Computed values

At the HSE level, Ag4AuPdLa2 (#1) (P1 order with 33% unlike pairs) shows a calculated band gap of 0.00 eV.
According to GW (G0W0@PBEsol), Rb2Si2Se5 (C2/c) (-2.4% biaxial strain in the (001) plane) has a calculated band gap of 3.81 eV.
At the mTASK level, PbGeSi (P-3m1) (+2.4% biaxial strain in the (0001) plane, other dimensions held) shows a calculated band gap of 0.00 eV.
According to GGA-PBEsol, Mo2IrNiSi2 (F-43m) has a calculated band gap of 0.00 eV.
At the HSE03 level, CrCoH6 (#148) shows a calculated band gap of 1.13 eV.
According to r²SCAN, TaRuPb2O6 (#123) (-2% biaxial strain in the (110) plane) has a calculated band gap of 0.00 eV.
At the AM05 level, Ru2MnMg (#166) shows a calculated band gap of 0.00 eV.
According to HSE06+D3, C4H8N2O3 (#4) (at 1 GPa) has a calculated band gap of 6.00 eV. Measurements on C4H8N2O3 (P21) at ambient pressure find an optical gap of 4.95 eV (powder, 300 K, optical absorption onset).
At the HSE level, SiSbTe3 (#8) shows a calculated band gap of 0.00 eV. In experiments on SiSbTe3 (R-3), the band gap is 0.6 eV (powder, optical absorption edge).
According to HSE, SnCdSeTe (R3m) has a calculated band gap of 0.00 eV.
According to r2SCAN+SOC, Mo2VSe2Te4 (P3m1) has a calculated band gap of 0.00 eV.
According to HSE, SnHgNa2S2Te2 (#42) (+0.5% uniaxial strain along [001]) has a calculated band gap of 0.70 eV.
At the r²SCAN level, Cs3NaSe4 (Immm) (on the lattice of Cs3NaTe4) shows a calculated band gap of 0.94 eV.
According to HSE, Zn3PdBa (#221) (at 6 GPa) has a calculated band gap of 0.00 eV.
At the PBE0 level, tetragonal zircon bismuth vanadate (-1.2% biaxial strain in the (001) plane) shows a calculated band gap of 4.32 eV.
According to rev-vdW-DF2, In2ZrBr6 (R-3) has a calculated band gap of 2.10 eV.